First-principles data

Formula & Space group & System & Theory & Cell volume per atom [A^3/atom] & observed \\
\hline
Sn3Si & P-1 & no spin & DFT-r2SCAN & 31.1 & - \\
BaSrHf2N4 & P21/m & - & DFT-r2SCAN & 17.2 & - \\
SrCuF$_4$ & Pnma & - & DFT-r2SCAN & 13.2 & SrCuF4 (I4/mcm): volume 14.16 Å³/atom (diffraction) \\
CoSnNbO$_6$ & P2$_1$ & - & r2SCAN+U+rVV10 & 10.6 & - \\